With r2SCAN+U, we obtain for Cu15Mg8NiO32 (#12) a ΔEf of -1.23 eV/atom.
Calculations on Mo9O26 (#13) with r2SCAN+U yield a B (hydrostatic compression) of 86 GPa and a maximum phonon frequency ω_max at the Gamma point (no NAC) of 949 cm^-1.
Calculations on Ca2AgSbO6 (#11) with DFT-HSE06 yield a theoretical Eg of 1.77 eV.
With DFT-r2SCAN, we obtain for ThPtAl4 (Cmcm) a bulk modulus B0 of 110 GPa.
Calculations on a (0001)-oriented surface of La4S2Cl3 (#164) with r2SCAN+rVV10 yield a vacuum work function of 3.89 eV.
With band alignment (HSE06, as a correction to r2SCAN+rVV10), we obtain for a (102)-oriented surface of Ga4GeSb2Te (#82) (against: water) a CBM energy above the H⁺/H₂ level at pH 7 (HSE06) of 0.27 eV, a band-edge overpotential for oxygen evolution χ(O₂) at pH 7 (HSE06) of -0.45 eV and a limiting driving force for water splitting at pH 7 (HSE06) of -0.45 eV.
Calculations on a (041)-oriented surface of LiMg2Ag2 (#63) with DFT-r2SCAN yield a vacuum work function of 3.29 eV.
Calculations on A15 V3Pd with DFT-r2SCAN yield a mean atomic volume of 13.8 Å3/atom. In experiments on V3Pd (Pm-3n), the volume is 13.96 Å³/atom (diffraction).
With r2SCAN+rVV10, we obtain for CdCr2SeS3 (Imm2) a bulk modulus B0 of 88 GPa.
With DFT-r2SCAN, we obtain for a (001)-oriented surface of orthorhombic dicobalt silicide an E_surf of 2.21 J/m².
Calculations on a neutral missing O atom in Ga2Si2O7 (#12) (O-rich growth conditions) with DFT-r2SCAN yield an E_form of 4.50 eV.
Calculations on BaSi(PO4)2 (C2/m) with an estimate of Ce³⁺'s light (PBEsol ΔSCF and a learned potential's force constants) yield an estimated Stokes shift of the Ce³⁺ emission of 0.07 eV and an estimated spectral width of each of the two luminescence bands of trivalent cerium at 300 K of 107 meV.
Calculations on a Mn-for-Sc substitution in Sc6WO12 (#148) with the study of a defect in HSE06 (with r2SCAN's lattice and size correction) yield a donor level below the CBM (HSE06) of 3.17 eV, an acceptor transition level of the defect above the valence band maximum (HSE06) of 2.90 eV and a HSE06 trap depth of the deepest defect level, relative to the nearest band edge of 1.84 eV.
Calculations on Ag2InGaO4 (#164) with DFT-r2SCAN yield a net spin moment of 0.00 μB per atom.
With DFT-r2SCAN, we obtain for orthorhombic yttrium molybdate (#60) (remark: with most of the surface rearranged) a degree of elongation of the equilibrium particle shape of 1.06, a flatness of the Wulff construction of 1.287, an area fraction of the dominant facet family in the Wulff shape of 40 %, a mean surface energy of the equilibrium morphology of 0.49 J/m² and an E_f of a 5 nm nanoparticle of -2.634 eV/atom.
Calculations on a (10-2)-oriented surface of Mg4Al3Cr4SbS16 (#10) with DFT-r2SCAN yield an E_surf of 0.85 J/m².
With a search for hops corrected in HSE06 (with a learned potential, which alone relaxed some or all structures), we obtain for Li2FeScO4 (#119) (ion: O, by: vacancy, directions: 1) (remark: here with no correction for the supercell's size) a HSE06 migration energy for vacancy-mediated O diffusion along the most favorable pathway of 1.19 eV.
Calculations on a neutral missing N atom in ScTiN2 (#141) with DFT-r2SCAN yield a vacancy-induced change in total magnetic moment of 0.00 μ_B.
With derived from HSE06 and from a hydrogen-like model (on r2SCAN+rVV10's band mass), we obtain for Zr on Nb's site in TlNbOI4 (C2) a ΔE between dopant acceptor level EA and nearest band edge of 0.03 eV.
With DFT-r2SCAN, we obtain for a (10-11)-oriented surface of Sc3Ni2Al4 (#174) (NM calculation) an E_surf of 1.75 J/m².
With the RPA on parting layers (on PBEsol's orbitals, with r2SCAN+rVV10's spacing and relaxation), we obtain for Mg2In2S5 (#164) a RPA interlayer binding energy of 13.5 meV Å⁻².
Calculations on YbAlO3 (Pnma) with DFT-r2SCAN yield a shear modulus of elasticity of 126 GPa and a Young's modulus of elasticity of 316 GPa.
With DFT-r2SCAN, we obtain for Ir2Zn2B (Cmcm) a mean atomic volume of 12.7 Å3/atom. Experiment gives it a volume of 12.73 Å³/atom (diffraction).
Calculations on a (100)-oriented surface of ScTi2N (#65) with DFT-r2SCAN yield a molecular H2 adsorption energy (DFT, r2SCAN) of -0.11 eV.
With r2SCAN+rVV10, we obtain for beta-LiAsSe2 a bulk modulus B0 of 25 GPa.
With DFT-r2SCAN, we obtain for MoCrC (P21/c) a largest local moment of 1.87 μ_B, a μ0M of 0.00 T, a magnitude of the spin polarisation P at the Fermi energy of 0.00 % and an energy by which FM order is favored over the best competing order of -89 meV per magnetic atom.
With a search for hops corrected in HSE06 (with a learned potential, which alone relaxed some or all structures), we obtain for MgMo2O4 (#227) (remark: here with no correction for the supercell's size) a HSE06 migration energy for three-dimensional vacancy-mediated O diffusion of 1.70 eV.
With r2SCAN+rVV10, we obtain for La4Sn2O (#139) a shear modulus of elasticity of 31 GPa and a Young's modulus of elasticity of 80 GPa.
Calculations on Zr2NiGe2 (#12) with DFT (LDA) yield a bulk modulus B0 of 164 GPa.
With DD-RSH-CAM, we obtain for orthorhombic lithium magnesium nitride a theoretical energy by which the lowest direct gap exceeds the band gap with the DD-RSH-CAM functional of 0.00 eV.
With DFT-r2SCAN, we obtain for MnAl2 (#123) a ΔEf of -0.15 eV/atom.
Calculations on a neutral missing Nb atom in Nb3Ga2 (#127) (Nb-rich growth conditions) with DFT-r2SCAN yield an E_form of 3.42 eV.